First-principles data

r²SCAN+rVV10 predicts that CrMo3O12 (Pm, #6) (+1% uniaxial strain parallel to [010]) has a calculated energy gap of 1.4 eV.
r²SCANh+D4 predicts that Ag2GaAlS4 (I-4, #82) (+2.4% (001) biaxial strain) has a calculated energy gap of 2.6 eV.
PBEsol gives Ta2W2MoN5 (P3m1, #156) (ε_biax = +2.4% in the (0001) plane, all other strains zero) a calculated energy gap of 0.0 eV.
In the lab, unstrained SrSnO3 (Pnma) shows a band gap of 4.0 eV (approximate value). revPBE+D3 predicts that SrSnO3 (Imma, #74) (-4.5% (001) biaxial strain) has a calculated energy gap of 1.7 eV.
PBEsol gives Sc3Al2InN6 (C2/m, #12) (at the lattice parameters of Sc3Al2GaN6) a calculated energy gap of 0.7 eV.
SCAN predicts that Pd2Cu3 (P4/mmm, #123) has a calculated energy gap of 0.0 eV.
HSE06 gives WSTe (P-3m1, #164) a calculated energy gap of 0.6 eV.
rev-vdW-DF2 gives Pd3Bi2AlCl2 (I-4m2, #119) (at 2 GPa) a calculated energy gap of 0.0 eV.
PBE0 predicts that W3MoO12 (Pmm2) has a calculated energy gap of 2.2 eV.
PBE gives tetragonal PbTiO3 (P4mm) (+0.8% biaxial strain in the (001) plane) (remark: doubtful: it relaxed to a cell whose proportions differ from the given one's by over 8%) a calculated energy gap of 2.0 eV.
PBE gives MgZnSn2O6 (Pm, #6) (under uniaxial strain of +1.5% in the [010] direction, other dimensions fixed) a calculated energy gap of 0.5 eV.
GW (G₀W₀@PBE) gives SrAl2TiO6 (R32, #155) (at 7.5 GPa) a calculated energy gap of 3.4 eV.
PBEsol gives Sc2YN3 (I4/mmm, #139) (+0.8% (001) biaxial strain) a calculated energy gap of 0.0 eV.
rev-vdW-DF2 predicts that GaIn2BN4 (Pmm2, #25) (remark: doubtful: the gap is so narrow that the bands may be crossed or inverted) has a calculated energy gap of 0.1 eV.
Experiment gives BaTiO3 (Pm-3m) at ambient pressure a band gap of 3.41 eV (thermal gap from high-temperature equilibrium conductivity (above 600 C), conductivity minimum vs PO2). r²SCAN predicts that cubic BaTiO3 (under 4 GPa pressure, Pm-3m starting geometry) has a calculated energy gap of 2.2 eV.
HSE03 gives TiSe2O6 (P2_1/c, #14) (ε_biax = +3% in the (100) plane, all other strains zero) a calculated energy gap of 3.6 eV.
As measured, unstrained InSb (sphalerite, F-43m) has a band gap of 0.18 eV (at Γ). PBEsol predicts that zinc-blende InSb (F-43m, #216) (ε_biax = +3% in the (001) plane, all other strains zero) has a calculated energy gap of 0.0 eV.
Measurements on unstrained HgGa2S4 (I-4) find a band gap of 2.84 eV (300 K, same data interpreted as direct gap, unpolarized, optical measurements). GW (G₀W₀@PBEsol) gives defect chalcopyrite HgGa2S4 (I-4) (+1.5% biaxial strain in the (001) plane) a calculated energy gap of 2.6 eV.
HSE06 predicts that CuTlSe2 (I-42d) (+0.75% biaxial strain in the (001) plane) has a calculated energy gap of 0.0 eV.
HSE06 gives AuO4I (I-42m, #121) a calculated energy gap of 0.0 eV.
LDA predicts that Nb8C3N5 (Amm2, #38) (+1.5% uniaxial strain parallel to [010]) has a calculated energy gap of 0.0 eV.
PBE+D3 gives LiAsF6 (R-3) a calculated energy gap of 5.3 eV.
GW (G₀W₀@PBE) gives InGa2AlP4 (Cm, #8) a calculated energy gap of 2.0 eV.
LDA gives GaVS2Se2 (P-4m2, #115) (-3% (001) biaxial strain) a calculated energy gap of 0.0 eV.
r²SCAN+D3(BJ) gives a sheet of Zn2PBr (+1.5% uniaxial strain along a shortest lattice vector, other dimensions held) a calculated energy gap of 0.6 eV.
HSE06@PBE predicts that Ca2SSe (P-6m2, #187) has a calculated energy gap of 3.6 eV.
HSE06@PBE gives BeLa2Sb2Te (P-6m2, #187) (at 1.5 GPa) a calculated energy gap of 1.1 eV.
When GaPO4 (P3121) is measured, the band gap is 7.1 eV. r²SCAN predicts that GaPO4 (I-4, #82) has a calculated energy gap of 5.5 eV.
LDA gives Pb2Ge2Se3Te3 (Cm, #8) a calculated energy gap of 0.0 eV.
LDA predicts that AgInPBr (P2/m, #10) (at 1.5 GPa) has a calculated energy gap of 0.0 eV.
PW91 gives Pb5STe4 (I4/mmm) a calculated energy gap of 0.5 eV.
PBE gives IrCo2Ag (P4/mmm, #123) a calculated energy gap of 0.0 eV.